r2SCAN meta-GGA gives BaSnBiTaO6 in Cm an effective mass of electrons of 0.69 mₑ.
r2SCAN meta-GGA predicts that Zn7S2Se2Te3 in R3m has an effective mass of electrons of 0.15 mₑ.
DFT (PBEsol) gives Na2AgF3 in Immm, No. 71 an effective mass of electrons of 0.53 mₑ.
DFT-LDA gives Mg2Zn3O5 in R3m, No. 160 an effective mass of electrons of 0.22 mₑ.
r2SCAN meta-GGA gives AuZn2AlTe4 in I-42m, No. 121 an effective mass of electrons of 0.10 mₑ.
DFT (PBEsol) predicts that ScGa2AlO6 in C2/m, No. 12 has an effective mass of electrons of 0.34 mₑ.
optB88-vdW gives Ba3Ca4O7 in Immm, No. 71 an effective mass of electrons of 0.70 mₑ.
HSE06 hybrid DFT gives CuAuIn2Te4 in I-4, No. 82 an effective mass of electrons of 0.05 mₑ.
MVS predicts that LuNa2GaS4 in I-4, No. 82 has an effective mass of electrons of 0.73 mₑ.
r2SCAN+rVV10+SOC predicts that Mo3WN8 in P-6m2, No. 187 has an effective mass of electrons of 0.59 mₑ.
r2SCAN meta-GGA predicts that Sr4Ga6O12Te in I-43m, No. 217 has an effective mass of electrons of 0.37 mₑ.
r2SCAN meta-GGA gives KRb3Tl4S4 in P3m1, No. 156 an effective mass of electrons of 0.32 mₑ.
DFT (PBEsol) gives KAlC2O6 in R-3, No. 148 an effective mass of electrons of 1.30 mₑ.
Measurements on CuInS2 (I-42d) find an electron mass of 0.16 m_e. r2SCAN meta-GGA predicts that CuAu-ordered CuInS2 has an effective mass of electrons of 0.08 mₑ.
DFT-LDA predicts that BaSrZnMoO6 in F-43m, No. 216 has an effective mass of electrons of 1.41 mₑ.
MVS predicts that Ag2CdSiS4 in I-42m, No. 121 has an effective mass of electrons of 0.25 mₑ.
r2SCAN meta-GGA predicts that YAsO3 in R3m has an effective mass of electrons of 0.89 mₑ.
DFT (PBEsol) predicts that Sc2GeSe4 in Fd-3m, No. 227 has an effective mass of electrons of 0.56 mₑ.
r2SCAN meta-GGA predicts that K2Ag2SeTe in P-6m2, No. 187 (remark: doubtful: the gap is so narrow that the bands may be inverted) has an effective mass of electrons of 0.10 mₑ.
DFT-LDA predicts that Au2HgGeS2Se2 in C2, No. 5 has an effective mass of electrons of 0.26 mₑ.
r2SCAN+SOC gives Rb3La3S3Te2Se in Cm, No. 8 (remark: doubtful) an effective mass of electrons of 0.68 mₑ.
AM05 predicts that GaAlAsSb in P3m1, No. 156 (remark: doubtful: the gap is so narrow that the bands may be inverted) has an effective mass of electrons of 0.11 mₑ.
r2SCAN meta-GGA predicts that BaSiN2 in I-42d, No. 122 has an effective mass of electrons of 0.77 mₑ.
DFT (PBEsol) gives YAlPAs in P3m1, No. 156 an effective mass of electrons of 0.15 mₑ.